First-principles data

compound & space group & system & functional & result & measured \\
\hline
cubic KNaSbNbO$_6$ & F-43m & neutral Va$_\text{Na}$, 40-site supercell, all Δμ = 0 relative to the elemental phases & PET-OMat-S (machine-learned potential) & formation enthalpy 3.47 eV & - \\
In3GaP4 & P-43m & Te substituting for P, 12.5% Te & PBEsol & calculated max. energy gap near E$_F$ 0.401 eV; calculated highest occupied to lowest unoccupied eigenvalue gap 0.000 eV & In0.75Ga0.25P (P63mc): band gap = 1.6 eV (nanostructure, 10 K, photoluminescence assigned to band-to-band emission) \\